Computed values

Experiment gives the (111) surface of Fe (Im-3m) a work function of 4.81 eV ((111) face). We ran PBEsol on a bcc Fe(111) slab (t_film = 4.1 Å) and found that its work function is 3.57 eV.
When a sheet of ScSbSe2Te (space group R3m) (3 layers) is calculated with LDA (remark: doubtful), the work function is 3.90 eV.
When a sheet of Zn2PBr (space group R3m) (2 layers) is calculated with BLYP+D3 (remark: doubtful), the work function is 3.81 eV.
In experiments on TiSi2 (Fddd), the work function is 3.95 eV. We ran PBEsol on the (001) surface of C54 TiSi2 (space group Fddd) (4.3 Å film) and found that its work function is 4.05 eV.